Simulation summary

| formula | symmetry | case | method | remark | result | measured |
|---|---|---|---|---|---|---|
| HfNb2WN4 | Pmm2 | +0.5% biaxial strain in the (001) plane | PET-MAD-S 1.6 (machine-learned potential) | - | V/N 10.7 Å³ per atom | - |
| HfWV2Si4 | Pm | - | PET-OMat-S (machine-learned potential) | - | compression modulus 177 GPa | - |
| Bi2RuFeO6 | R3 | - | PET-OMat-S (machine-learned potential) | - | lowest optical phonon frequency at Γ (imaginary shown as negative) 84.21 cm^-1 | - |
| PtCuAl2 | P4/mmm | - | PET-OMat-S (machine-learned potential) | - | lowest optical phonon frequency at Γ (imaginary shown as negative) 93.29 cm^-1 | - |
| ε-iron monosilicide | P213 | ε_[001] = +0.8%, uniaxial | GW (G0W0 from PBEsol) | doubtful: the step to a band edge, which was taken from another method's bands, may not hold here | calculated band gap 0.17 eV | unstrained FeSi (P213): band gap 0.04 eV (approximate value, correlation-induced gap) |
| magnesium germanium nitride (MgGeN2) | R-3m | +2% isotropic strain within the (0001) plane | r2SCAN meta-GGA | - | ε_∞ (isotropic average) 6.032; orientationally averaged refractive index in the long-wavelength limit 2.456; birefringence Δn (n_e − n_o) -0.244 | - |
| NiAs-type PtSb | - | initial space group P63/mmc | DFT (PBEsol) | - | V/N 20.6 Å³ per atom | volume 20.10 Å³/atom (diffraction) |
| CrZn2Te3 | Imm2 | at 1.5 GPa | DFT (PBE) | - | lattice parameter a 4.275 Å; unit-cell parameter b 13.05 Å; cell length c 6.218 Å; density ρ 5.414 g/cm^3; mean NN distance 2.650 Å; distance from tellurium to the closest atom in its first coordination shell 2.644 Å | - |
| GaAl5PAs5 | Cm | same cell size and shape as InAl5PAs5 | DFT (PBEsol) | - | reciprocal of the direction-averaged inverse hole effective mass 0.205 m_0 | - |
| Ge6SiO8 | P63mc | - | DFT (PBE) | doubtful | reciprocal of the direction-averaged inverse hole effective mass 3.931 m_0 | - |
| rutile germanium dioxide | - | +3% isotropic strain within the (001) plane | DFT (PBE) | - | lowest optical phonon frequency at Γ (imaginary shown as negative) 162.8 cm^-1 | - |
| Ni2InSb | Pmn21 | ε_[010] = -3%, uniaxial | DFT (PBEsol) | - | V/N 16.2 Å³ per atom | - |
| ScAlN2 | Cm | -0.5% isotropic strain within the (010) plane | SCAN | - | electron band mass 1.10 m_0 | - |
| CO2 | P3221 | - | HSEsol | - | calculated band gap 8.33 eV | - |
| tungsten triselenide (WSe3) | Pm-3m | - | GFN1-xTB (tight binding) | - | calculated band gap 0.00 eV | - |
| FeCo2Ni4Au | Pmm2 | - | r2SCAN meta-GGA | - | magnetic moment per atom 1.15 μB/atom | - |
| SnSi4Ge5 | I-4 | [001] axis strained by +1%, remaining dimensions unchanged | r2SCAN meta-GGA | - | electron band mass 0.26 m_0 | - |
| Pb2SrInO6 | Fm-3m | - | DFT (PBEsol) | - | calculated band gap 0.00 eV | - |
| Zr3W3Bi2 | R32 | - | r2SCAN meta-GGA | - | D(E) averaged from about 0.2 eV below to about 0.2 eV above E_F 0.433 states/eV per atom | - |
| CoPt2Ni3Si6 | P4mm | +1% biaxial strain in (001), no Poisson relaxation | LDA (VWN) | - | D(E) averaged from about 0.4 eV below to about 0.4 eV above E_F 0.294 states/eV per atom | - |
| GaAl3Sb4 | Pmm2 | at 2 GPa | LAK | doubtful | D(E) averaged from about 0.2 eV below to about 0.2 eV above E_F 0.486 states/eV per atom | - |
| CSi3O8 | C2/m | - | DFT (PBEsol) | - | average nearest-neighbor distance at the 6-coordinate C site 1.694 Å | - |
| CaZn3O4 | Amm2 | -2% isotropic strain within the (010) plane | DFT (PBEsol) | - | V/N 13.4 Å³ per atom | - |
| NaBaCeSbO6 | F-43m | - | DFT-LDA | doubtful: it includes the strain energy of another functional's geometry | formation energy per atom -2.75 eV/atom | - |
| Ti8CN7 | Cmmm | +1% isotropic strain within the (001) plane | GFN1-xTB (tight binding) | - | energy difference ΔE with respect to the unstrained lattice 2.548 meV/atom; mean in-plane normal stress in the tension-positive convention 3.679 GPa | - |
| TaSi2C3 | P3m1 | - | PW91 | - | calculated band gap 0.00 eV | - |
| InAlO3 | R3c | - | r2SCAN meta-GGA | - | calculated lowest direct bandgap 2.888 eV | - |
| mercury(II) phosphide (Hg3P2) | Ia-3 | - | DFT (PBEsol) | - | formation energy per atom 0.19 eV/atom | - |
| FeNiF4 | Cmmm | - | DFT (PBE) | - | D(E) averaged from about 0.2 eV below to about 0.2 eV above E_F 0.696 states/eV per atom; spin polarization near E_F 0.01 %; maximum atom-resolved spin moment 3.463 μB | - |
| ZnSnN2 | P-6m2 | -1% uniaxial strain along [1-100] | DFT (PBEsol) | - | energy difference ΔE with respect to the unstrained lattice 0.548 meV/atom; axial stress under uniaxial loading (tensile positive) -1.300 GPa | - |
| NaSn3 | Pm-3m | - | DFT (PBEsol) | - | Poisson's ratio from the Hill-averaged bulk and shear moduli 0.367; longitudinal sound speed in the polycrystalline material 3.160 km s⁻¹; polycrystalline shear wave velocity 1.448 km s⁻¹; Debye temperature from elastic constants 164.8 K | - |
| 3R-tungsten disulfide | R3m | -2% isotropic strain within the (10-10) plane | optB88-vdW | - | energy difference ΔE with respect to the unstrained lattice 7.435 meV/atom; mean in-plane normal stress in the tension-positive convention -3.427 GPa | - |